Calculated properties

compound, symmetry, system, functional, result, measured
CsLiI2, P4/nmm, "+3% uniaxial strain along [001], other dimensions held", r2SCAN, static dielectric constant 8.5, -
HfPt2Ni, "P4/mmm, No. 123", -, HSE06, volume 15.0 Å³/atom, -
SrCaGa, "P4/nmm, No. 129", -, HSEsol, lowest optical phonon at the zone centre (negative if imaginary) 66.90 cm⁻¹, -
InGa4PAs4, Cm, -, HSE06, density 5.133 g/cm³; mean distance to the nearest neighbour 2.444 Å; lattice constant a 13.42 Å; lattice constant b 4.042 Å; lattice constant c 9.926 Å; β of the conventional cell 119.5 °, -
AuAsTe4, "C2/m, No. 12", under 3 GPa, r2SCAN, lowest optical phonon at the zone centre (negative if imaginary) 49.17 cm⁻¹, -
WCuIrRh, F222, -, r2SCAN, density of states within about 0.4 eV of the Fermi level 0.428 states/eV per atom, -
SiO2, Ibam, -3.6% biaxial strain in the (010) plane, rigid-ion Morse (force field), volume 11.5 Å³/atom, unstrained SiO2 (P3121): volume 12.62 Å³/atom (diffraction)
ordered In0.5Al0.5P0.5As0.5, "Pmm2, No. 25", -, HSE06, computed band gap 1.83 eV, -